hexagonal close-packed Re was studied in PBE+D3, where its bulk modulus equals 385 GPa. Measurements on it find a bulk modulus of 372 GPa (hcp, earlier compression experiment). CuNb$_3$O$_8$ (space group P2$_1$/c) (using the r²SCAN-relaxed structure) was studied in HSE, where its calculated band-gap energy equals 1.78 eV. Experiment gives CuNb3O8 (P21/c) a band gap of 1.3 eV (300 K). langasite-type Ca$_3$Ga$_3$O$_{14}$Si$_2$Ta was studied in r²SCAN, where its unit-cell parameter a equals 8.105 Å and its lattice constant c equals 4.978 Å. Measurements on it find a = 8.112, c = 4.986 Å (diffraction). Na2In2GeSe6 (space group Cc) was studied in RPBE, where its average volume per atom equals 32.6 Å³ per atom. As measured, Na2In2GeSe6 (Cc) has a volume of 28.33 Å³/atom (293 K, diffraction). antifluorite BBe$_2$ was studied in SCAN, where its bulk modulus equals 150 GPa. As measured, it has a bulk modulus of 126 GPa (ceramic, ultrasonic velocity). Within B3LYP, marcasite-type P$_2$Ru (using the r²SCAN-relaxed structure) is found to have a calculated band-gap energy of 1.46 eV. When P2Ru (Pnnm) is measured, the optical gap is 0.8 eV (298 K). Within BLYP, pyrite CoS$_2$ is found to have a C$_{33}$ of 151 GPa, a C$_{44}$ of 60.8 GPa and a C$_{66}$ of 60.8 GPa. Within r2SCAN0, layered perovskite O$_4$RuSr$_2$ (space group I4/mmm) is found to have a G$_{iso}$ of 82.2 GPa, an isotropic Young's modulus of 209 GPa, an isotropic Poisson's ratio of 0.273, a C$_{11}$ of 328 GPa, a C$_{12}$ of 77.8 GPa and a C$_{13}$ of 74.6 GPa. When it is measured, the shear modulus is 66.8 GPa (a Voigt average, at room temperature, from the elastic constants, on a single crystal), the C11 is 235 GPa (single crystal, 4 K, pulse-echo ultrasound), the C12 is 106 GPa (single crystal, 300 K, resonant ultrasound spectroscopy) and the C13 is 85 GPa (tetragonal layered perovskite, single crystal, 4 K, resonant ultrasound spectroscopy). α-BiFeO$_3$ was studied in PBE+D3, where its G$_{iso}$ equals 36.4 GPa, its isotropic Young's modulus equals 98.3 GPa, its isotropic Poisson's ratio equals 0.349, its C$_{11}$ equals 213 GPa, its C$_{12}$ equals 126 GPa and its C$_{13}$ equals 54.7 GPa. Measurements on BiFeO3 (R3c) find a C11 of 215 GPa (by acoustic pump-probe spectroscopy, on a single crystal). orthorhombic BeSiN2 (space group Pna21) was studied in r2SCANh, where its calculated band-gap energy equals 6.55 eV. GaY (space group Cmcm) was studied in GGA-PBE, where its average volume per atom equals 24.1 Å³ per atom. Measurements on GaY (Cmcm) find a volume of 23.79 Å³/atom (diffraction). ClKO$_4$ (space group Pnma) was studied in GGA-PBE, where its unit-cell parameter a equals 9.095 Å, its unit-cell parameter b equals 5.824 Å and its lattice constant c equals 7.455 Å. Experiment gives it a = 8.82 Å (oP24, on the paper's own axes). Within GGA-PBE, monoclinic CuF$_2$ (space group P2$_1$/c) is found to have a spin moment of copper of 0.63 μ_B. Experimentally, CuF2 (P21/c) has an ordered moment of 0.75 μB (monoclinic distorted rutile, for Cu, neutron powder diffraction). Within optB88-vdW, hexagonal close-packed Ti is found to have a bulk modulus of 116 GPa. Measurements on it find a bulk modulus of 105 GPa (polycrystal, 298 K). rock-salt KBr (space group Fm-3m) was studied in RPBE, where its sound velocity, longitudinal equals 2.83 km s⁻¹, its shear sound velocity equals 1.64 km s⁻¹ and its T$_{Debye}$ equals 155 K. Experimentally, it has a longitudinal speed of sound of 3.08 km/s (at 298 K), a transverse speed of sound of 1.7 km/s (at 298 K) and a Debye temperature of 177 K (rock salt). CaO$_3$Sn (space group Pnma) was studied in revPBE, where its C$_{33}$ equals 224 GPa, its C$_{44}$ equals 67.9 GPa and its C$_{66}$ equals 83.2 GPa. CeTe$_3$ (space group Cmcm) was studied in r2SCAN+D3, where its average volume per atom equals 31.4 Å³ per atom. In the lab, CeTe3 (Ama2) shows a volume of 31.13 Å³/atom (diffraction). Within r2SCAN0, PrLuSe3 (space group Cmcm) (remark: 4f levels left out) is found to have a calculated lowest direct bandgap of 2.51 eV. eulytite (Bi$_4$O$_{12}$Si$_3$) was studied in r2SCAN0, where its electronic part of the relative permittivity (ε$_{el}$) equals 3.57. Within r2SCAN+D4, 7M-Ca$_2$O$_7$Ta$_2$ is found to have a formation enthalpy of -3.35 eV atom⁻¹. Within revTPSS, Cl$_3$In (space group C2/m) is found to have an average volume per atom of 34.4 Å³ per atom. Within r²SCAN, EuF3 (space group Pnma) is found to have a unit-cell parameter a of 6.665 Å, a unit-cell parameter b of 7.053 Å and a lattice constant c of 4.415 Å. When it is measured, a = 6.623, b = 7.018, c = 4.396 Å (293 K, X-ray diffraction, on the paper's own axes). Within r2SCAN+rVV10, YCo3B2 (space group P6/mmm) is found to have an average volume per atom of 10.7 Å³ per atom. As measured, it has a volume of 11.18 Å³/atom (diffraction). chalcopyrite As$_2$GeMn was studied in revPBE+D3, where its formation enthalpy equals -0.02 eV atom⁻¹.